Simulation summary

Q: What does DFT-PBEsol give for HfAu2Al (#225) (keeping the HfAu2In lattice)?
A: The D(E) averaged from about 0.2 eV below to about 0.2 eV above EF is 0.325 states/eV per atom and the average electron speed at the Fermi level is 7.768 10⁵ m/s.

Q: What does DFT-PBEsol give for antifluorite magnesium silicide ((110) plane strained biaxially by -1%)?
A: The E_strained − E_unstrained is 1.818 meV per atom and the average in-plane normal stress (+ tensile, − compressive) is -1.374 GPa.

Q: What does DFT-PBE give for rock-salt rubidium bromide (#225)?
A: The K0 is 12 GPa.
In the lab, RbBr (Fm-3m) shows a bulk modulus of 13.7 GPa (295 K, average of room-temperature measurements in Landolt-Börnstein).

Task: estimate the DFT-PBEsol result for Hf3ScB8 (#191).
Answer: K0 250 GPa